compound, symmetry, system, experiment, functional, remark, result
MnMoC₂, P6₃/mmc, at 3 GPa, -, GGA-PBEsol, -, electronic DOS in a window of about ±0.4 eV centered on the Fermi energy 0.512 states/eV per atom
ordered NiSi₀.₂₅Ge₀.₇₅, Pm, -2% biaxial strain in the (001) plane, -, PET-MAD-S 1.6 (machine-learned potential), -, V/N 12.8 Å³/atom
Ta6AuAg, Pm-3, -, -, SevenNet-l3i5 (machine-learned potential), -, V/N 18.1 Å³/atom
La₂Lu₂N₃F₃, Pm, +2% biaxial strain in the (001) plane, -, HSEsol, -, theoretical energy gap 2.15 eV
ordered Hf₀.₅Zr₀.₅O₂, P4̄m2, "-2.25% biaxial strain in the (001) plane, other dimensions held", -, GGA-PBEsol, -, "theoretical direct gap Eg,dir 4.496 eV"
Y₂ScGaN₄, P4mm, -, -, r²SCAN, without LO-TO splitting, ω_max(Γ) 766 cm⁻¹
Ga₅P₂As₂Sb, Cm, -1% biaxial strain in the (001) plane, -, PET-OMAD-S+D3(BJ) (machine-learned potential), -, V/N 21.6 Å³/atom
TlPbBr₃, Pm3̄m, on the lattice of KPbBr3, -, GGA-PBEsol, -, average nearest-neighbor distance 3.174 Å; Tl-site bond length averaged over the 12 nearest neighbours 4.145 Å
Ti2TaNbRu4, P4/mmm, +2.4% biaxial strain in the (001) plane, -, GGA-PBE, -, electronic DOS in a window of about ±0.2 eV centered on the Fermi energy 0.891 states/eV per atom; average in-plane stress (tensile positive) 5.080 GPa
KAlSTe, Pmm2, at 4.5 GPa, -, GGA-PBE, -, electronic DOS in a window of about ±0.2 eV centered on the Fermi energy 0.031 states/eV per atom
NiGa₂Se₄, I4̄2m, "+1% biaxial strain in the (001) plane, other dimensions held", -, GGA-PBE, -, average nearest-neighbor distance 2.406 Å; shortest Se–neighbor distance in the first coordination shell 2.378 Å; longest center-to-vertex distance in the Se coordination polyhedron 2.474 Å
Sr₂FeO₃Cl, P4/nmm, spins ferromagnetic, "Sr2FeO3Cl (P4/nmm): ordered moment 3.93 μB (for Fe, at 4 K, by neutron diffraction, on a powder)", GGA-PBEsol, -, largest local magnetic moment (spin contribution) 3.495 Bohr magnetons
Al₃V₃N₈, P6̄, -, -, r²SCAN, doubtful, electronic DOS in a window of about ±0.4 eV centered on the Fermi energy 0.160 states/eV per atom
W₃O₅Se₄, Amm2, at 1.5 GPa, -, rev-vdW-DF2, -, longest center-to-vertex distance in the W coordination polyhedron 1.943 Å; volume change -4.313 %
SiO2, C2/c, -2.25% uniaxial strain along [100], unstrained SiO2 (P3221): volume 12.55 Å³/atom (diffraction), PET-OMAD-S+D3(BJ) (machine-learned potential), -, V/N 13.8 Å³/atom
W2Mo2SeS7, Cm, +2% biaxial strain in the (100) plane, -, PET-OMat-S+D3(BJ) (machine-learned potential), -, V/N 18.4 Å³/atom